DFT results

compound; space group; system; experiment; method; remark; resistivity at 300 K [μΩ cm]
AlCuAgNb; P4mm; -; -; r2SCAN meta-GGA; -; 10.7
Zn2Nb; Fd-3m; -; -; DFT (PBEsol); -; 20.9
rock-salt YS; Fm-3m; +2% uniaxial strain along [110]; -; r2SCAN meta-GGA; -; 26.6
NiAs-type NiTe; -; -; -; DFT (PBEsol); -; 16.2
NbHfC2; P4/mmm; on the lattice of TaNbC2; -; DFT (PBEsol); -; 14.2
RuNbSi; F-43m; -; -; DFT (PBEsol); doubtful; 65.9
L12 Cu3Pt; -; -; resistivity 2.7 μΩ cm (298 K, ordered, phonon part only); r2SCAN meta-GGA; doubtful; 3.2
hcp Zn; P63/mmc; +3% biaxial strain in the (11-20) plane; unstrained Zn (P63/mmc): resistivity 5.916 μΩ cm (293 K, Special High Grade zinc, 99.99% pure); DFT (PBEsol); -; 10.0
Ti2HfC2N; P-3m1; -; -; DFT (PBEsol); -; 14.8
B2 AuMg; Pm-3m; -; -; DFT (PBEsol); -; 5.7
B2 AlCo; Pm-3m; -; resistivity 14 μΩ cm (295 K); r2SCAN meta-GGA; -; 3.5
alpha-Hf; -; -1% biaxial strain in the (0001) plane; unstrained Hf (hcp, P63/mmc): resistivity 29.6 μΩ cm; DFT (PBEsol); -; 30.1
MoNbN2; Pmm2; -; -; DFT (PBEsol); -; 17.6
Ru2Pt; P-3m1; -; -; DFT (PBEsol); -; 9.4
rock salt ZrC; -; -; resistivity 68 μΩ cm; DFT (PBEsol); -; 16.1
L12 Ir3Nb; -; -; -; r2SCAN meta-GGA; -; 7.8
fluorite-type LaH2; -; +1% biaxial strain in the (001) plane; unstrained LaH2 (Fm-3m): resistivity 30 μΩ cm (295 K); r2SCAN meta-GGA; -; 22.2
tetragonal ZrH2; -; -3.6% uniaxial strain along [100], other dimensions held; -; DFT (PBEsol); -; 14.3
HfTaC2; P-3m1; on the lattice of TaNbC2; -; DFT (PBEsol); -; 26.8
silver subfluoride (Ag2F); P-3m1; -; resistivity 90.9 μΩ cm (in the basal plane, 295 K, conductivity, along metallic layers); DFT (PBEsol); -; 14.1
D022 Al3Nb; I4/mmm; +1% uniaxial strain along [110]; -; DFT (PBEsol); doubtful; 22.3
B2 RuTi; Pm-3m; at 1.5 GPa; -; DFT (PBEsol); -; 5.0
Ni2Ga3; P-3m1; +2% biaxial strain in the (0001) plane, other dimensions held; -; DFT (PBEsol); -; 8.6
WMoIrPt; Pmm2; -; -; DFT (PBEsol); -; 11.8
tetragonal YC2; I4/mmm; -2% uniaxial strain along [001]; unstrained YC2 (I4/mmm): resistivity 88.7 μΩ cm (293 K); DFT (PBEsol); doubtful; 12.8
AlB2-type VB2; -; -; resistivity 13 μΩ cm; DFT (PBEsol); -; 7.6
LaNi2Si2; I4/mmm; -; -; DFT (PBEsol); -; 25.7
cubic ZrN; -; -; resistivity 21 μΩ cm (fcc); r2SCAN meta-GGA; -; 14.7
TaN; P63/mmc; -; TaN (ε, hexagonal B35): resistivity 128 μΩ cm; DFT (PBEsol); -; 16.5
anti-NiAs-type NbN; -; at 12 GPa; NbN (phase not stated) at ambient pressure: resistivity 78 μΩ cm; DFT (PBEsol); -; 12.6
Zr2HfN3; P-3m1; -; -; r2SCAN meta-GGA; -; 17.3
NbTi3N4; Pm-3m; -; -; DFT (PBEsol); -; 20.1